| compound | symmetry | case | lab value | functional | remark | result |
|---|---|---|---|---|---|---|
| diindium pentatelluride(I) | Cc, No. 9 | - | - | r2SCAN+rVV10 | - | mass density 5.87 g/cc; decomposition energy (negative if stable) -11 meV/atom; cohesive energy (E_coh) 2.85 eV per atom |
| Ti2CF2 | P-3m1, No. 164 | - | - | r2SCAN+rVV10, from the elastic constants | - | compressional wave speed in the polycrystal 6.04 km/s; shear-wave speed in the polycrystal 3.52 km/s; θD from the elastic constants Cij 487 K |
| Cd3TeO6 | P21/c | - | - | r2SCAN+rVV10 | - | electron density-of-states effective mass 0.21 m_0; lightest principal electron mass 0.21 m_0; effective electron mass mn* in the direction of largest mass 0.22 m_0; vertical energy gap from the conduction band edge to the next band up 3.34 eV; DOS effective mass md* for holes 5.36 m_0; hole effective mass in the lightest direction 2.77 m_0 |
| BaLaFeO4 | I4mm | - | - | DFT-r2SCAN | - | electron density-of-states effective mass 29.91 m_0; lightest principal electron mass 23.03 m_0; effective electron mass mn* in the direction of largest mass 27.89 m_0; vertical energy gap from the conduction band edge to the next band up 0.05 eV; DOS effective mass md* for holes 3.23 m_0; hole effective mass in the lightest direction 0.52 m_0 |
| PbTeO3 | P21/c | - | - | r2SCAN+rVV10 | - | total magnetic moment per atom 0.0 μ_B/atom |
| Mn2SeS | P4/nmm, No. 129 | - | - | DFT-r2SCAN | - | average volume per atom 19 Å3/atom |
| Cs2CaSiO4 | Pnma, No. 62 | - | - | DD-r2SCANH with spin-orbit coupling | - | smallest vertical gap relative to the band gap Eg, both from DD-r2SCANH 0.00 eV |
| OsSbSe | P21/c, No. 14 | - | density = 10.89 g/cm³ (arsenopyrite type, 298 K, X-ray density) | DFT-r2SCAN | - | mass density 10.74 g/cc; decomposition energy (negative if stable) -71 meV/atom; cohesive energy (E_coh) 4.64 eV per atom |
| LuWSe2Br3 | C2, No. 5 | - | - | r2SCAN+rVV10 with independent particles and HSE06's gap, at long wavelengths | - | static birefringence Δn (IPA) 0.372; independent-particle refractive index in the long-wavelength limit 2.51 |
| Cu4SnP10 | R3m, No. 160 | temperature: 300 | - | Boltzmann equation in PET-MAD, on a structure that the potential relaxed and DFT didn't | - | average lattice thermal conductivity at room temperature from the Boltzmann transport equation with a machine-learned potential 2.42 W/m-K; lattice thermal conductivity along the most conductive direction at room temperature from the Boltzmann transport equation with a machine-learned potential 2.59 W/m-K; phonon thermal conductivity κph in the direction where it is lowest, from the Boltzmann equation with an ML potential at room temperature 2.33 W/m-K; lattice thermal conductivity anisotropy ratio κ_max/κ_min at room temperature (BTE, machine-learned potential) 1.11; directionally averaged lattice thermal conductivity κL of the isotopically pure crystal at room temperature from the phonon BTE with an ML potential 2.46 W/m-K; phonon ⟨Γ/ω⟩ at room temperature (MLIP, BTE) 2.1 % |
| K2Al2As2O7 | R-3m, No. 166 | gap: G0W0 | - | the Bethe-Salpeter equation (on r2SCAN's bands, from G0W0's gap) | - | theoretical first bright exciton energy (based on the G0W0 gap) 5.87 eV |
| Zr6TcTe2 | P-62m, No. 189 | - | - | linear response in PBEsol | - | electron-phonon coupling constant 0.84 |
| YAg | Cmcm, No. 63 | - | YAg (B2 (CsCl type), Pm-3m): band gap = 0 eV (a metal, no gap) | r2SCAN+rVV10 | - | theoretical energy gap 0.0 eV |
| Ra3Pd2PtCd3 | P-62m, No. 189 | - | - | anisotropic Eliashberg theory in PBEsol | - | critical temperature within the anisotropic Migdal–Eliashberg formalism 0.0 K |
| RbFeSe2 | Immm, No. 71 | - | - | DFT-HSE06 | - | theoretical minimum vertical gap between the valence and conduction bands 2.17 eV |
| CaLaN2H | R3m, No. 160 | - | - | DFT-PBEsol | - | total magnetic moment per atom 0.0 μ_B/atom |
| sodium tetrafluoroaluminate | Cmcm, No. 63 | - | volume = 11.84 Å³/atom (diffraction) | DFT-r2SCAN | - | average volume per atom 12 Å3/atom |
| ThPtIn | P-62m, No. 189 | - | - | DFT-PBEsol | - | e-ph-limited resistivity at room temperature, minimised over current direction 31.47 μΩ-cm; maximum-to-minimum directional resistivity ratio 1.92; ρph(77 K) from Ziman's resistivity formula 10.02 μΩ-cm; phonon-limited (1/ρ)(dρ/dT) at room temperature 0.34 % per K; Drude scattering time τ at room temperature 13.6 fs; plasma frequency (PBEsol) 2.80 eV |
| Ca2ScSbO6 | R3, No. 146 | - | - | DFT-r2SCAN | - | optical dielectric constant 3.85; lowest optical phonon frequency at Γ 114 cm^-1; highest zone-centre vibrational frequency including the LO shift 766 cm^-1; average polar-mode frequency ⟨ω⟩ 161 cm^-1 |
| Th2ZnSi3 | Imm2, No. 44 | - | - | DFT-r2SCAN | - | ΔEf -0.7 eV per atom |
| GaSn2TaO8 | P2, No. 3 | - | - | DFT-r2SCAN | - | average volume per atom 11 Å3/atom |
| BaMgAs2O7 | P21/c, No. 14 | gap: G0W0, wavelength: 205, thickness: 500 | - | an independent-particle absorption spectrum (r2SCAN+rVV10, shifted to G0W0's gap) | - | theoretical blueshift of the optical absorption onset from the electronic band gap 0.35 eV; index of refraction at 205 nm 1.80; double refraction for 205 nm light 0.011 |
| Na5Li4Ta3S12 | Pmn21, No. 31 | - | - | DFT-r2SCAN | without LO-TO splitting | ω_max(Γ) 452 cm^-1 |
| ScMgH4 | R-3m, No. 166 | - | - | DFT-r2SCAN | - | mass density 2.27 g/cc; decomposition energy (negative if stable) 50 meV/atom; cohesive energy (E_coh) 2.97 eV per atom; DOS at the Fermi level 0.21 per eV per atom |